Computed values

PBE gives hexagonal dicalcium germanide [P63/mmc, no. 194] a formation energy per atom of -0.63 eV atom⁻¹.
PET-OMat-S (machine-learned potential) predicts that LaCu2 [P6/mmm] (at 2 GPa) has a volume per atom of 20.1 Å3/atom. Measurements on LaCu2 (P6/mmm) at ambient pressure find a volume of 20.81 Å³/atom (diffraction).
PBEsol gives a nanosheet of SSe3VW a mean nearest-neighbour (NN) spacing of 2.410 Å, a height difference Δz between the highest and lowest atoms of 3.294 Å, an a of 3.244 Å, a length of lattice vector b of 5.618 Å and an average V-site bond length (6 nearest neighbors) of 2.444 Å.
PBE predicts that SnGe [I-4m2] has an a of 5.532 Å, a length of lattice vector c of 3.094 Å, a ρ_calc of 6.712 g/cm3, a mean nearest-neighbour (NN) spacing of 2.872 Å and a shortest interatomic distance involving Sn of 2.872 Å.